Computed values

Fe<sub>3</sub>CoPtNi<sub>7</sub> (No. 47)
functional: r2SCAN+rVV10
volume: 11 A^3/atom

Sr<sub>2</sub>Zn<sub>3</sub>Ga<sub>4</sub>Sn (No. 115)
functional: DFT (r2SCAN)
volume: 21 A^3/atom

Sc<sub>6</sub>Ru<sub>3</sub>Ir<sub>2</sub> (No. 71)
functional: SOGGA
volume: 17 A^3/atom

NbCr<sub>3</sub>Al<sub>2</sub>C<sub>2</sub> (No. 156)
functional: DFT-PBEsol
volume: 12 A^3/atom

Zr<sub>2</sub>SnSSe<sub>5</sub> (No. 8), -0.8% biaxial strain in the (001) plane
functional: PET-MAD-S 1.6+D3(BJ) (machine-learned potential)
volume: 25 A^3/atom

Ba<sub>3</sub>Ti<sub>2</sub>O<sub>7</sub> (No. 44)
functional: SevenNet-l3i5 (machine-learned potential)
volume: 15 A^3/atom

C<sub>14</sub>H<sub>24</sub>Si<sub>2</sub> (No. 12), at 0.5 GPa
functional: r2SCAN+rVV10
volume: 9 A^3/atom
experiment: C14H24Si2 (C2/m) at ambient pressure: volume 10.27 Å³/atom (173 K, diffraction)

Y<sub>3</sub>Ga<sub>7</sub> (No. 65)
functional: PET-MAD-S 1.6 (machine-learned potential)
volume: 20 A^3/atom

Hg<sub>4</sub>SrAs<sub>2</sub> (No. 166), -2.4% uniaxial strain along [11-20]
functional: DFT (r2SCAN)
volume: 25 A^3/atom

tetragonal Fe2NNiPt (P4/mmm), at a pressure of 5 GPa
functional: DFT (r2SCAN)
volume: 11 A^3/atom

AgCu2I4 (P-42m), +1% biaxial strain in the (110) plane
functional: DFT-PBEsol
volume: 31 A^3/atom

Nb3Si5C8 (P3m1), at 3 GPa
functional: optPBE-vdW
volume: 12 A^3/atom

TaRu<sub>8</sub> (No. 139), -0.5% uniaxial strain along [001]
functional: PET-OMat-S (machine-learned potential)
volume: 14 A^3/atom

Ga3AlPAs3 (Pmm2), +1.5% uniaxial strain along [100]
functional: PBEsol+D3(BJ)
volume: 22 A^3/atom

Cd3SnZnTe5 (R3m)
functional: PET-OMat-S (machine-learned potential)
volume: 29 A^3/atom

WMo<sub>2</sub>Ni<sub>2</sub> (No. 107), -2.4% uniaxial strain along [001]
functional: PET-MAD-S 1.6 (machine-learned potential)
volume: 14 A^3/atom

V<sub>6</sub>W (No. 148)
functional: PET-OMAD-S (machine-learned potential)
volume: 13 A^3/atom

delta-Ni<sub>2</sub>Si, -1% uniaxial strain along [010]
functional: DFT (r2SCAN)
volume: 11 A^3/atom
experiment: unstrained Ni2Si (Pnma): volume 10.87 Å³/atom (diffraction)

PdInF<sub>6</sub> (No. 2), +2.4% uniaxial strain along [100]
functional: DFT-PBEsol
volume: 14 A^3/atom

AlCu<sub>7</sub> (No. 10)
functional: DFT-PBEsol
volume: 12 A^3/atom

Tl<sub>2</sub>YBiS<sub>4</sub> (No. 10), P2/m order with 46% unlike pairs
functional: PET-OMAD-S (machine-learned potential)
volume: 26 A^3/atom

TaSi<sub>6</sub>C<sub>3</sub>Ge<sub>4</sub> (No. 160)
functional: DFT (r2SCAN)
volume: 17 A^3/atom

CuTePSe (No. 160)
functional: DFT-PBEsol
volume: 24 A^3/atom

cubic TiS<sub>2</sub> (No. 227), -2% biaxial strain in the (110) plane
functional: PET-OMAD-S+D3(BJ) (machine-learned potential)
volume: 17 A^3/atom
experiment: unstrained TiS2 (C2/m): volume 39.12 Å³/atom (diffraction)